## Ba2PtH4 [I4/mmm, no. 139]
BLYP+D3(BJ)-ATM results
remark: without LO-TO splitting
highest optical phonon frequency at Γ: 1982 1/cm

## Hf2GaC [P63/mmc]
MACE-MPA-0 (machine-learned potential) results
remark: without LO-TO splitting
highest optical phonon frequency at Γ: 447 1/cm

## Na2TiO3 [C2/c, no. 15]
GGA-PBEsol results
remark: without LO-TO splitting
highest optical phonon frequency at Γ: 785 1/cm

## Cd4SSe3 [I-42m, no. 121]
r²SCAN results
remark: without LO-TO splitting
highest optical phonon frequency at Γ: 260 1/cm

## 1T-platinum ditelluride, applied [1-100]–[11-20] shear of +0.75%
PET-MAD-S 1.6 (machine-learned potential) results
remark: without LO-TO splitting
highest optical phonon frequency at Γ: 162 1/cm

## CsCl-type cesium iodide [Pm-3m, no. 221], under an applied pressure of 2 GPa
PET-OMAD-S (machine-learned potential) results
remark: without LO-TO splitting
highest optical phonon frequency at Γ: 77 1/cm
expt.: CsI (Pm-3m) at ambient pressure: highest zone-centre phonon 63.71 cm⁻¹ (measured phonon dispersion)

## InGaAlN3 [P3m1, no. 156], biaxially strained by -3% in the (11-20) plane
r²SCAN results
remark: without LO-TO splitting
highest optical phonon frequency at Γ: 810 1/cm

## WAlO4 [Cmmm, no. 65], biaxially strained by +2.4% in the (010) plane
r²SCAN results
remark: without LO-TO splitting
highest optical phonon frequency at Γ: 840 1/cm

## VCo3Si4 [R3]
PET-OMat-S (machine-learned potential) results
remark: without LO-TO splitting
highest optical phonon frequency at Γ: 446 1/cm

## TiCu4Al3 [P4/mmm]
HSE results
remark: without LO-TO splitting
highest optical phonon frequency at Γ: 325 1/cm

## zirconium molybdate [C2/m, no. 12], applied [100]–[010] shear of +2.25%
r2SCAN+D3(BJ) results
remark: without LO-TO splitting
highest optical phonon frequency at Γ: 998 1/cm

## 2H-VTe2 [P63/mmc]
BEEF-vdW results
remark: without LO-TO splitting
highest optical phonon frequency at Γ: 285 1/cm

## SnGe5Si2 [Pmm2, no. 25]
PET-OMat-S (machine-learned potential) results
remark: without LO-TO splitting
highest optical phonon frequency at Γ: 375 1/cm

## vacancy-ordered double perovskite rubidium hexachlorostannate
r²SCAN results
remark: without LO-TO splitting
highest optical phonon frequency at Γ: 308 1/cm
expt.: highest zone-centre phonon 318.2 cm⁻¹ (single crystal, 295 K, Raman)

## Ca2Au3Si [Pmm2, no. 25]
PET-OMAD-S (machine-learned potential) results
remark: without LO-TO splitting
highest optical phonon frequency at Γ: 322 1/cm

## MgScGe2 [P4/mmm, no. 123]
HSE results
remark: without LO-TO splitting
highest optical phonon frequency at Γ: 274 1/cm

## Al2Se2Te [Immm]
PET-OMAD-S (machine-learned potential) results
remark: without LO-TO splitting
highest optical phonon frequency at Γ: 318 1/cm

## In3Al4P4As3 [R3m]
PET-OMat-S (machine-learned potential) results
remark: without LO-TO splitting
highest optical phonon frequency at Γ: 425 1/cm

## Sr2Bi2O7 [Imma, no. 74]
HSE results
remark: without LO-TO splitting
highest optical phonon frequency at Γ: 714 1/cm

## delafossite CuGaO2 [R-3m], +0.8% uniaxial strain along [0001]
LDA results
remark: without LO-TO splitting
highest optical phonon frequency at Γ: 720 1/cm
expt.: unstrained CuGaO2 (rhombohedral delafossite, R-3m): highest zone-centre phonon 729 cm⁻¹ (Raman spectroscopy)

## Fr4AuBr3 [Cmmm, no. 65]
r²SCAN results
remark: without LO-TO splitting
highest optical phonon frequency at Γ: 79 1/cm

## SnSi3 [Pmmn, no. 59], biaxially strained by -2.25% in the (010) plane
HSE results
remark: without LO-TO splitting
highest optical phonon frequency at Γ: 517 1/cm

## silicon disulfide [P3_221, no. 154]
HSE results
remark: without LO-TO splitting
highest optical phonon frequency at Γ: 554 1/cm
expt.: SiS2 (bulk chain structure of edge-sharing tetrahedra, Ibam): highest zone-centre phonon 630 cm⁻¹ (Raman)

## Zr3Pd4As4 [I-42m, no. 121], in the Zr3Pd4Sb4 lattice
PET-OMAD-S (machine-learned potential) results
remark: without LO-TO splitting
highest optical phonon frequency at Γ: 185 1/cm

## RbPBr6 [C2/m, no. 12]
LDA results
remark: doubtful: it relaxed to a cell whose proportions differ from the given one's by over 8%; without LO-TO splitting
highest optical phonon frequency at Γ: 342 1/cm

## cadmium cyanamide [R-3m, no. 166], uniaxial [11-20] strain of +1.5%
GGA-PBEsol results
remark: without LO-TO splitting
highest optical phonon frequency at Γ: 2013 1/cm

## Ge5C [P2_1, no. 4], uniaxial [010] strain of +3%
r²SCAN results
remark: without LO-TO splitting
highest optical phonon frequency at Γ: 551 1/cm

## Ga3PSb2 [I-4m2], at 0.5 GPa
r²SCAN results
remark: without LO-TO splitting
highest optical phonon frequency at Γ: 326 1/cm

## alpha-B [R-3m], +2.25% uniaxial strain along [11-20]
GGA-PBEsol results
remark: without LO-TO splitting
highest optical phonon frequency at Γ: 1171 1/cm

## SrMgSe2 [R-3m, no. 166]
LDA results
remark: without LO-TO splitting
highest optical phonon frequency at Γ: 260 1/cm

## L12 Pt3Pb [Pm-3m, no. 221]
HSE results
remark: without LO-TO splitting
highest optical phonon frequency at Γ: 156 1/cm

## Ta3ZrW2 [P4/mmm, no. 123]
EAM (force field) results
remark: without LO-TO splitting
highest optical phonon frequency at Γ: 191 1/cm